DFT-PBE run on CaZn2Sb2 in P-3m1, trigonal, (10-11)-oriented surface, 3.5 Å slab finished: CBM depth below vacuum = 3.57 eV
DFT-PBE run on WGe2SiO8 in Immm, orthorhombic, neutral oxygen vacancy (next to 2 Ge and 1 W), 24-site supercell, all Δμ = 0 relative to the elemental phases finished: formation enthalpy = 4.11 eV
DFT-PBEsol run on SnSi3CGe3 in P3m1, trigonal finished: cell length a = 3.805 Å, c lattice constant = 12.63 Å
HSE06@PBE run on AlBN2 in P3m1, trigonal, (11-20)-oriented surface, 4.3 Å slab finished: computed minimum vertical band gap = 3.232 eV
DFT-PBE run on LuGa3 in Pm-3m, cubic, neutral gallium antisite on the lutetium site, supercell of 32 atoms, under gallium-rich conditions (remark: doubtful: it includes the strain energy of another functional's geometry) finished: formation enthalpy = 0.95 eV
DFT-PBE run on K2NiF4 in I4/mmm finished: maximum atom-resolved spin moment = 1.593 μB [lab value: ordered moment = 2 μB (K2NiF4 type, for Ni)]
DFT-PBE run on TiTaCo2Si2 in Pmn21, orthorhombic finished: near-Fermi-level density of states (DOS, window half-width ≈ 0.4 eV) = 0.633 states/eV per atom
rVV10 run on MgZrN2 in R-3m, rhombohedral, (11-20)-oriented surface, 9.7 Å slab finished: VBM depth below vacuum = 4.18 eV
DFT-PBEsol run on YScP2O8 in I-4m2, tetragonal finished: bulk modulus B0 = 153 GPa
DFT-HSE06 run on CuCl (copper(I) chloride) in P42/ncm, tetragonal, nanosheet, 3L finished: CBM depth below vacuum = 3.02 eV
HSE06@PBE run on cotunnite strontium fluoride, (010)-oriented surface, 5.7 Å slab finished: computed band gap = 8.12 eV
r²SCAN+D3(BJ) run on Al3P2As in I-4m2, tetragonal, (100)-oriented surface, 3.9 Å slab finished: computed minimum vertical band gap = 2.579 eV
DFT-PBE run on Nb3Te4 in P63/m, hexagonal, (0001)-oriented surface, 5.5 Å slab finished: specific surface energy = 0.68 J m⁻²
r²SCAN+D3(BJ) run on AlSe in C2/m, neutral Se interstitial, 36-atom cell, Se-rich finished: formation enthalpy = -0.42 eV
MACE-MPA-0+D3(BJ) (machine-learned potential) run on γ-gallium selenide in R3m, rhombohedral, nanosheet, 1 layer thick finished: cleavage energy Ecl = 0.32 J m⁻²
DFT-r2SCAN run on Cd2SeTe in R3m, Sb substituting for Cd (next to 3 Se and 1 Te), 1 in 14 finished: computed width of the largest electronic gap close to EF = 1.165 eV, computed E_gap (HOMO-LUMO) = 0.000 eV
DFT-PBEsol run on GeO2 (germanium dioxide), thin (001)-oriented layer, ≈7 Å thick, Ge → Nb substitution at the outermost Ge sites finished: mean nearest-neighbour distance = 1.895 Å, z_max − z_min of the atomic positions = 5.877 Å, shortest interatomic distance between a substituted site and the remainder of the film = 1.892 Å
DFT-PBE run on ScCuS2 in P3m1, trigonal, (11-20)-oriented surface, 7.4 Å slab finished: VBM depth below vacuum = 4.99 eV
DFT-PBEsol run on ordered Sc0.8In0.2N in C2/m, monoclinic, (100)-oriented surface, 9.2 Å slab finished: work function = 3.52 eV
PBE0@PBE run on ordered Sn0.5Si0.5O2 in Cmmm, orthorhombic finished: computed band gap = 4.78 eV
r²SCAN+rVV10 run on Ti2SeS2Te in P3m1 (remark: doubtful: it includes the strain energy of another functional's geometry) finished: mixing enthalpy with respect to P3m1 Ti2Se3Te and P3m1 Ti2S3Te = -13.94 meV per atom
PBEsol+D3 run on L12 AuCu3 in Pm-3m (remark: doubtful: it includes the strain energy of another functional's geometry) finished: formation energy per atom = -0.11 eV/atom [lab value: formation enthalpy = -0.07372 eV/atom (quoted from Orr)]
DFT (LDA) run on InGa2Al3Te6, neutral Te vacancy (next to 3 Al) in a sheet, 36-atom cell (remark: doubtful) finished: VBM depth below vacuum = 5.22 eV
GFN1-xTB (tight binding) run on ordered Ge0.5Si2.5N4 in R-3m, rhombohedral finished: computed width of the largest electronic gap close to EF = 2.123 eV, computed E_gap (HOMO-LUMO) = 2.123 eV